DFT results

* F6 Th1 Zn1 in R-3m, no. 166: HSE06, on the structure from r2SCAN, of the electrons alone, at long wavelengths optical birefringence from the HSE06 hybrid functional 0.018, n (HSE06) 1.656
* Bi3 O7 Ta1 in C2221, no. 20: HSE06, on the structure from r2SCAN+rVV10, of the electrons alone, at long wavelengths optical birefringence from the HSE06 hybrid functional 0.044, n (HSE06) 2.377
* zinc-blende Ge0.5Si0.5 in F-43m, no. 216: HSE06, on the structure from r2SCAN+rVV10, of the electrons alone, at long wavelengths optical birefringence from the HSE06 hybrid functional 0.000, n (HSE06) 3.501
* Ca1 O2 in Immm, no. 71: HSE06, on the structure from r2SCAN, of the electrons alone, at long wavelengths optical birefringence from the HSE06 hybrid functional 0.193, n (HSE06) 1.705 [lab value: Ca1 O2 (tetragonal, I4/mmm): refractive index 1.895 (at 589 nm)]
* Ge1 Mg1 N4 Ti1 Zn1 in I-4, no. 82: HSE06, on the structure from r2SCAN, of the electrons alone, at long wavelengths optical birefringence from the HSE06 hybrid functional 0.019, n (HSE06) 2.355
* SrHgB2O5 in P-1: HSE06, on the structure from r2SCAN, of the electrons alone, at long wavelengths optical birefringence from the HSE06 hybrid functional 0.197, n (HSE06) 1.716
* As1 Cu1 Ga2 Se2 in I-4m2, no. 119: HSE06, on the structure from r2SCAN, of the electrons alone, at long wavelengths optical birefringence from the HSE06 hybrid functional 0.011, n (HSE06) 2.978
* O6 Se2 Ti1 in Pa-3, no. 205: HSE06, on the structure from r2SCAN+rVV10, of the electrons alone, at long wavelengths optical birefringence from the HSE06 hybrid functional 0.000, n (HSE06) 1.963
* RaZnCl2F2 in Cmc21: HSE06, on the structure from r2SCAN, of the electrons alone, at long wavelengths optical birefringence from the HSE06 hybrid functional 0.057, n (HSE06) 1.683
* 2H-MoSe2 in P63/mmc: HSE06, on the structure from r2SCAN+D4, of the electrons alone, at long wavelengths optical birefringence from the HSE06 hybrid functional 1.441, n (HSE06) 3.527 [lab value: size of the birefringence 1.44 (layered, uniaxial, at 1550 nm, optically negative, spectroscopic ellipsometry), refractive index 4.83 (2H, at 750 nm, Kramers-Kronig reflectivity)]
* Co1 Pa1 Sn1 in F-43m, no. 216: HSE06, on the structure from r2SCAN, of the electrons alone, at long wavelengths optical birefringence from the HSE06 hybrid functional 0.000
* Sr3SiO5 in P4/ncc: HSE06, on the structure from r2SCAN, of the electrons alone, at long wavelengths optical birefringence from the HSE06 hybrid functional 0.007, n (HSE06) 1.760 [lab value: refractive index 1.785 (at 589 nm, least principal value)]